Calculated properties

[r2SCAN] fcc Au, (211) slab: specific surface energy = 0.99 J/m2 [experimental value: Au (Fm-3m): mean surface energy 1.39 J/m² (polycrystal)]
[r2SCAN] BaCsPO4 in P2_1/m, (011) slab: specific surface energy = 0.31 J/m2
[r2SCAN+rVV10] Sn3SrCs4Se9 in R3: ΔEf = -1.16 eV atom⁻¹
[r2SCAN] Ti2NbZn in F-43m: density ρ = 6.31 g cm⁻³, formation energy with respect to competing phases = 180 meV atom⁻¹, cohesive energy of the solid = 4.27 eV atom⁻¹, DOS at EF = 0.95 per eV per atom
[r2SCAN+U] Ni2FeO5B in Pbam: density ρ = 5.16 g cm⁻³, formation energy with respect to competing phases = -20 meV atom⁻¹ [experimental value: density 5.19 g/cm³ (bonaccordite, calculated from X-ray cell)]
[r2SCAN] Ni5P4 in P6_3mc: density ρ = 6.46 g cm⁻³, formation energy with respect to competing phases = -5 meV atom⁻¹, cohesive energy of the solid = 4.59 eV atom⁻¹, DOS at EF = 0.32 per eV per atom
[r2SCAN] chalcopyrite CdGeAs2, (100) slab: specific surface energy = 0.67 J/m2
[r2SCAN+rVV10] ZrHf2N4 in Pnma: bulk modulus B0 = 218 GPa
[r2SCAN] CoFe in Fd-3m: bulk modulus B0 = 199 GPa [experimental value: CoFe (Pm-3m): bulk modulus 188 GPa (300 K)]
[PBEsol] AlLu3O6 in R-3, (21-34) slab: specific surface energy = 1.40 J/m2
[r2SCAN] MoZr5 in C2/m: bulk modulus B0 = 98 GPa
[r2SCAN] HfVF6 in Fm-3m: density ρ = 4.26 g cm⁻³, formation energy with respect to competing phases = 3 meV atom⁻¹, cohesive energy of the solid = 5.73 eV atom⁻¹
[r2SCAN] In5Pt11 in P2/m, (001) slab: work function Φ = 4.60 eV
[r2SCAN+rVV10] Ga2ZnGeN4 in I-42m: net magnetic moment μ = 0.00 μ_B/atom
[r2SCAN+U] ZnCu2O4 in I4_1/amd: net magnetic moment μ = 0.00 μ_B/atom
[r2SCAN+DMFT at 600 K, paramagnetic] Ru3SrO9 in P2_1/m, double counting: following, kelvin: 600: Eg (DMFT, paramagnetic) = 0.0 eV